Computed values

DFT (PBEsol) gives CdSc2O4 [R3m] an E_f of -2.81 eV per atom.

In the lab, Al2Cu (I4/mcm) shows a formation enthalpy of -9.75 kcal/mol (298 K). DFT-LDA gives θ-Al2Cu [I4/mcm] (remark: doubtful: it includes the strain energy of another functional's geometry) an E_f of -0.18 eV per atom.

optB88-vdW predicts that a 2D slab of ordered W₀.₅Mo₀.₅Te₂ [Pmma, orthorhombic] (1 layer) (remark: doubtful: it includes the strain energy of another functional's geometry) has an E_f of 0.00 eV per atom.

SCAN gives BiP [R3m, rhombohedral] (remark: doubtful: it includes the strain energy of another functional's geometry) an E_f of 0.18 eV per atom.

rSCAN predicts that Ga5AlP6 [Cm] (remark: doubtful: it includes the strain energy of another functional's geometry) has an E_f of -0.56 eV per atom.

DFT-LDA gives NbZr₂TiSi₄ [Pm, monoclinic] (remark: doubtful: it includes the strain energy of another functional's geometry) an E_f of -0.85 eV per atom.

PBE+D3(BJ) gives ordered In₀.₅Ga₀.₅Se [Pmn2₁, orthorhombic] an E_f of -0.50 eV per atom.

DFT (PBE) gives ordered GaSe₀.₅S₀.₅ [Pmn2₁, orthorhombic] an E_f of -0.54 eV per atom.

PBE+D3(BJ) gives NaLiNb₂Br₁₂ [Pc, monoclinic] an E_f of -1.26 eV per atom.

SevenNet-l3i5 (machine-learned potential) gives Lu₄IrCuZn₂ [R-3m, rhombohedral] an E_f of -0.52 eV per atom.

PBE+D3(BJ) gives ordered Ga₀.₄Al₀.₆As [I-4m2, tetragonal] (remark: doubtful: it includes the strain energy of another functional's geometry) an E_f of -0.39 eV per atom.

DFT (PBE) predicts that Ti2CN [R-3m] (remark: doubtful: it includes the strain energy of another functional's geometry) has an E_f of -1.38 eV per atom.

PET-MAD-S 1.6 (machine-learned potential) predicts that ordered PtGe₀.₁₂₅Si₀.₈₇₅ [Pm, monoclinic] has an E_f of -0.66 eV per atom.

Measurements on ZrAl2 (P63/mmc) find a formation enthalpy of -147 kJ/mol (give or take 0.024, at 298 K, from a review of thermodynamic studies). MACE-MPA-0 (machine-learned potential) gives C14 ZrAl₂ an E_f of -0.53 eV per atom.

PBE+D3(BJ) gives a sheet of SnCuO2 [P4mm] (1 layer) an E_f of -0.73 eV per atom.

DFT (PBE) gives TiNbRu₂ [P4/mmm, tetragonal] an E_f of -0.48 eV per atom.

RPBE predicts that In₂AlP₃ [Imm2, orthorhombic] (remark: doubtful: it includes the strain energy of another functional's geometry) has an E_f of -0.36 eV per atom.

SevenNet-0 (machine-learned potential) gives a sheet of Pb2Sn2Se5S (remark: doubtful: it includes the strain energy of another functional's geometry) an E_f of -0.38 eV per atom.

DFT (PBEsol) predicts that AgLiCl₂ [R-3m, rhombohedral] has an E_f of -1.13 eV per atom.

PET-OMat-S+D3(BJ) (machine-learned potential) predicts that a sheet of Bi2Sb2S3Te3 [Cm] (1 layer) has an E_f of -0.18 eV per atom.

DFT (PBEsol) predicts that CuPt-type GaAs₀.₅Sb₀.₅ has an E_f of -0.19 eV per atom.

r2SCAN+rVV10 predicts that TaZrTe₂S₂ [P2/m, monoclinic] (remark: doubtful: it includes the strain energy of another functional's geometry) has an E_f of -1.07 eV per atom.

WC gives schiavinatoite (BNbO₄) an E_f of -2.75 eV per atom.

MACE-MPA-0 (machine-learned potential) gives Mg₂SnSiO₆ [R3, rhombohedral] an E_f of -2.51 eV per atom.